AgC3ON3 (Pbca): calculated and measured properties

Volume: calculated: r²SCAN+rVV10 14.01 Å³/atom; r2SCAN 14.71 Å³/atom | measured: 14.85 Å³/atom (296 K, diffraction)